Simulation summary

platinum diselenide (P-3m1), in the unit cell of PtS<sub>2</sub> / vdW-DF-cx / second-order elastic constant C<sub>33</sub> 174.0 GPa / second-order elastic constant C<sub>44</sub> 107.8 GPa / ν<sub>H</sub> 0.344; vs experiment: PtSe2 (layered, P-3m1): C33 31.8 GPa (film, low-frequency Raman and coherent phonon spectroscopy)
wurtzite aluminum nitride, in the unit cell of GaN / LDA / second-order elastic constant C<sub>33</sub> 327.4 GPa / second-order elastic constant C<sub>44</sub> 106.9 GPa / ν<sub>H</sub> 0.191 / longitudinal wave velocity of the polycrystalline aggregate 10.13 km/s / polycrystalline shear wave velocity 6.267 km/s / Debye characteristic temperature from elastic data 922.7 K; vs experiment: unstrained AlN (P63mc): C44 118 GPa, Poisson's ratio 0.25 (ceramic, 298 K), longitudinal speed of sound 10.72 km/s (typical polycrystalline ceramic, density 3.23 g/cm3), transverse speed of sound 6.4 km/s (from the single-crystal elastic constants); unstrained AlN (wurtzite, P63mc): C33 389 GPa (298 K), Debye temperature 680 °C
tin nitride (P31c) / PBE / second-order elastic constant C<sub>33</sub> 177.2 GPa / second-order elastic constant C<sub>44</sub> 42.52 GPa
wurtzite aluminum arsenide, in the unit cell of GaAs / r2SCAN / second-order elastic constant C<sub>33</sub> 163.6 GPa / second-order elastic constant C<sub>44</sub> 35.72 GPa / ν<sub>H</sub> 0.263 / longitudinal wave velocity of the polycrystalline aggregate 6.052 km/s / polycrystalline shear wave velocity 3.433 km/s / Debye characteristic temperature from elastic data 401.1 K; vs experiment: unstrained AlAs (F-43m): longitudinal speed of sound 5.7 km/s (approximate, derived from GaAs/AlAs superlattice line frequencies with elastic model, along growth axis, Raman folded acoustic phonons); unstrained AlAs (cubic, F-43m): Debye temperature 417 K (300 K); unstrained AlAs (zincblende, F-43m): Poisson's ratio 0.3
MgSe<sub>2</sub>Sn (P4/mmm) / PBEsol / second-order elastic constant C<sub>33</sub> 138.9 GPa / second-order elastic constant C<sub>44</sub> 22.36 GPa / ν<sub>H</sub> 0.263 / longitudinal wave velocity of the polycrystalline aggregate 4.465 km/s / polycrystalline shear wave velocity 2.532 km/s / Debye characteristic temperature from elastic data 289.8 K
ordered Hg<sub>0.5</sub>Zn<sub>0.5</sub>S (R3m) / PBE / second-order elastic constant C<sub>33</sub> 108.8 GPa / second-order elastic constant C<sub>44</sub> 19.79 GPa / ν<sub>H</sub> 0.335 / longitudinal wave velocity of the polycrystalline aggregate 3.851 km/s / polycrystalline shear wave velocity 1.917 km/s / Debye characteristic temperature from elastic data 223.4 K
SnWS2Se2 (P3m1) / optB88-vdW / second-order elastic constant C<sub>33</sub> 39.19 GPa / second-order elastic constant C<sub>44</sub> 10.61 GPa / ν<sub>H</sub> 0.254
GaO<sub>3</sub>Sc (R32) / PBE / second-order elastic constant C<sub>33</sub> 274.1 GPa / second-order elastic constant C<sub>44</sub> 68.92 GPa / ν<sub>H</sub> 0.315 / longitudinal wave velocity of the polycrystalline aggregate 7.651 km/s / polycrystalline shear wave velocity 3.973 km/s / Debye characteristic temperature from elastic data 595.3 K
PbCdSeTe (R3m) / rVV10 / second-order elastic constant C<sub>33</sub> 27.92 GPa / second-order elastic constant C<sub>44</sub> 1.39 GPa
CdO<sub>2</sub>Sn (I4mm) / LDA / second-order elastic constant C<sub>33</sub> 178.4 GPa / second-order elastic constant C<sub>44</sub> 22.66 GPa / ν<sub>H</sub> 0.383
ordered MgS<sub>0.5</sub>Se<sub>0.5</sub> (R3m) / PBEsol / second-order elastic constant C<sub>33</sub> 87.03 GPa / second-order elastic constant C<sub>44</sub> 14.01 GPa
ordered WSe<sub>0.5</sub>Te<sub>1.5</sub> (P-6m2) / LDA / second-order elastic constant C<sub>33</sub> 74.34 GPa / second-order elastic constant C<sub>44</sub> 28.36 GPa / ν<sub>H</sub> 0.195
wurtzite magnesium telluride (P6<sub>3</sub>mc) / PBEsol / second-order elastic constant C<sub>33</sub> 56.17 GPa / second-order elastic constant C<sub>44</sub> 9.86 GPa
Cd<sub>2</sub>MgSe<sub>3</sub> (P3m1) / LDA / second-order elastic constant C<sub>33</sub> 87.44 GPa / second-order elastic constant C<sub>44</sub> 12.43 GPa / ν<sub>H</sub> 0.386 / longitudinal wave velocity of the polycrystalline aggregate 3.943 km/s / polycrystalline shear wave velocity 1.699 km/s / Debye characteristic temperature from elastic data 191.6 K
YGaN2 (P3m1) / PBEsol / second-order elastic constant C<sub>33</sub> 180.7 GPa / second-order elastic constant C<sub>44</sub> 29.95 GPa / ν<sub>H</sub> 0.368 / longitudinal wave velocity of the polycrystalline aggregate 5.800 km/s / polycrystalline shear wave velocity 2.652 km/s / Debye characteristic temperature from elastic data 364.1 K
AlAs<sub>3</sub>Ga<sub>2</sub> (I-4m2) / vdW-DF-cx / second-order elastic constant C<sub>33</sub> 103.3 GPa / second-order elastic constant C<sub>44</sub> 50.84 GPa / ν<sub>H</sub> 0.251 / Vickers hardness (empirical model) 6.026 GPa / longitudinal wave velocity of the polycrystalline aggregate 5.118 km/s / polycrystalline shear wave velocity 2.951 km/s
CdCsKSe<sub>2</sub> (P-4m2), in the unit cell of CsKMgSe<sub>2</sub> / PBEsol / second-order elastic constant C<sub>33</sub> 54.98 GPa / second-order elastic constant C<sub>44</sub> 6.67 GPa / ν<sub>H</sub> 0.358 / longitudinal wave velocity of the polycrystalline aggregate 3.063 km/s / polycrystalline shear wave velocity 1.441 km/s / Debye characteristic temperature from elastic data 149.9 K
CdI2-type hafnium diselenide / PBE+D3(BJ) / second-order elastic constant C<sub>33</sub> 46.44 GPa / second-order elastic constant C<sub>44</sub> 14.38 GPa / ν<sub>H</sub> 0.204
bismuth sulfide (R-3m), in the unit cell of Bi<sub>2</sub>Se<sub>3</sub> / PBE+D3(BJ) / second-order elastic constant C<sub>33</sub> 5.94 GPa / second-order elastic constant C<sub>44</sub> 6.76 GPa / ν<sub>H</sub> 0.130
tantalum nitride (P-62m) / LDA / second-order elastic constant C<sub>33</sub> 731.6 GPa / second-order elastic constant C<sub>44</sub> 213.3 GPa / ν<sub>H</sub> 0.255 / longitudinal wave velocity of the polycrystalline aggregate 6.471 km/s / polycrystalline shear wave velocity 3.712 km/s / Debye characteristic temperature from elastic data 552.0 K
hexagonal zinc telluride (P6<sub>3</sub>mc) / PBEsol / second-order elastic constant C<sub>33</sub> 100.8 GPa / second-order elastic constant C<sub>44</sub> 19.50 GPa / ν<sub>H</sub> 0.296 / longitudinal wave velocity of the polycrystalline aggregate 3.784 km/s / polycrystalline shear wave velocity 2.037 km/s / Debye characteristic temperature from elastic data 223.0 K; vs experiment: ZnTe (F-43m): Poisson's ratio 0.31, longitudinal speed of sound 3.8 km/s (298 K), Debye temperature 230 K (calorimetric, low-temperature heat capacity)
ordered Ge<sub>0.5</sub>Si<sub>0.5</sub>O<sub>2</sub> (I-4) / r2SCAN / second-order elastic constant C<sub>33</sub> 70.70 GPa / second-order elastic constant C<sub>44</sub> 22.78 GPa / ν<sub>H</sub> 0.158 / longitudinal wave velocity of the polycrystalline aggregate 4.538 km/s / polycrystalline shear wave velocity 2.893 km/s / Debye characteristic temperature from elastic data 381.7 K
trigonal selenium / LDA (remark: doubtful: it relaxed to a cell whose proportions differ from the given one's by over 8%) / second-order elastic constant C<sub>33</sub> 117.7 GPa / second-order elastic constant C<sub>44</sub> 47.90 GPa / ν<sub>H</sub> 0.232 / longitudinal wave velocity of the polycrystalline aggregate 3.577 km/s / polycrystalline shear wave velocity 2.114 km/s / Debye characteristic temperature from elastic data 245.1 K; vs experiment: C33 74.1 GPa, C44 14.9 GPa (hexagonal, single crystal, 300 K), Poisson's ratio 0.27 (trigonal, isotropic value calculated from elastic data), longitudinal speed of sound 3350 m/s (293 K), Debye temperature 152 K (in the low-temperature limit); Se (amorphous): transverse speed of sound 0.96 km/s (290 K)
ordered Sn<sub>0.5</sub>Ge<sub>0.5</sub>C<sub>7</sub> (P-42m) / PBE / second-order elastic constant C<sub>33</sub> 583.6 GPa / second-order elastic constant C<sub>44</sub> 267.6 GPa / direction-averaged hole mass m<sub>h</sub> (harmonic mean) 0.367 mₑ